Computed values

When monoclinic KCu4AsS4 (P21) is calculated with hybrid DFT (HSE06), the cell volume per atom is 20.0 Å³/atom. Experimentally, it has a volume of 19.65 Å³/atom (293 K, diffraction).

We ran DFT (r2SCAN) on calcium magnesium orthosilicate olivine and found that its cell volume per atom is 12.1 Å³/atom. In the lab, CaMgSiO4 (Pnma) shows a volume of 12.24 Å³/atom (diffraction).